Calculated properties

With r2SCAN, we obtain for NiV2S4 (nickel vanadium sulfide) (Fd-3m, no. 227) a volume of 17 Å³/atom. Calculations on Ca2MnSbO6 (P21/m) with r2SCAN yield a volume of 12 Å³/atom. Calculations on Sr2AuSi3 (strontium gold silicide) (Fmmm, no. 69) (no spin) with r2SCAN yield a volume of 24 Å³/atom. Calculations on Ti2SnB (titanium tin boride) (R-3m, no. 166) with r2SCAN yield a volume of 15 Å³/atom. Calculations on CaIrO3-type magnesium metagermanate with r2SCAN yield a volume of 9 Å³/atom. In the lab, MgGeO3 (C2/c) shows a volume of 10.88 Å³/atom (293 K, diffraction). With r2SCAN, we obtain for boron oxide (B2O3) (R3m, no. 160) a volume of 14 Å³/atom. As measured, B2O3 (P3121) has a volume of 9.05 Å³/atom (diffraction). Calculations on Cs2RbCrO4 (cesium rubidium chromium oxide) (P2_1, no. 4) with r²SCAN+U yield a volume of 22 Å³/atom. Calculations on FeRhSe4 (iron rhodium selenide) (P2_1/c, no. 14) with r2SCAN yield a volume of 18 Å³/atom. With r2SCAN, we obtain for LuPd2Si (lutetium palladium silicide) (Pnma, no. 62) a volume of 17 Å³/atom. With r²SCAN+rVV10, we obtain for zirconium monobromide (ZrBr) (P3m1, no. 156) a volume of 25 Å³/atom. Experiment gives ZrBr (R-3m) a volume of 24.86 Å³/atom (diffraction). Calculations on TiCs2SiO5 (C2, no. 5) with r2SCAN yield a volume of 20 Å³/atom. With HSEsol, we obtain for Ba3CdS4 (I-43m) a volume of 26 Å³/atom. Calculations on Na5Co2F12 (sodium cobalt fluoride) (P-1, no. 2) with r²SCAN+U yield a volume of 12 Å³/atom. With r2SCAN, we obtain for ScBC (P6_3/mmc, no. 194) a volume of 9 Å³/atom. Calculations on the Cr-Mn-Rh compound Cr3Mn2Rh (P4/mmm, no. 123) with r2SCAN yield a volume of 14 Å³/atom. Calculations on zircon-type lutetium arsenate with r2SCAN yield a volume of 13 Å³/atom. Experimentally, it has a volume of 12.53 Å³/atom (diffraction). Calculations on Zr2HfO5Te (Pmmn, no. 59) with r2SCAN yield a volume of 14 Å³/atom. Calculations on SmRu2 (Fd-3m) with PBE yield a volume of 18 Å³/atom. Experiment gives SmRu2 (Fd-3m) a volume of 18.15 Å³/atom (diffraction). Calculations on Cu2MgO4 (copper magnesium oxide) (P2/c, no. 13) with LDA yield a volume of 10 Å³/atom. Calculations on thallium(I) nitrate (TlNO3) (Pmmn, no. 59) with r2SCAN yield a volume of 15 Å³/atom. In experiments on TlNO3 (Pnma), the volume is 15.61 Å³/atom (300 K, diffraction). With PBE, we obtain for α-quartz GeO2 (P3221) a volume of 14 Å³/atom. As measured, it has a volume of 13.54 Å³/atom (298 K, diffraction). Calculations on Rb2PtS2 (rubidium platinum sulfide) (Immm, no. 71) with HSEsol yield a volume of 26 Å³/atom. In the lab, it shows a volume of 26.33 Å³/atom (diffraction). Calculations on Ru5IrSi4 (ruthenium iridium silicide) (P4mm, no. 99) (no spin) with PBE yield a volume of 13 Å³/atom. Calculations on the Dy-Ir-Sn compound Dy4Ir7Sn6 (Im-3m, no. 229) with r2SCAN yield a volume of 19 Å³/atom.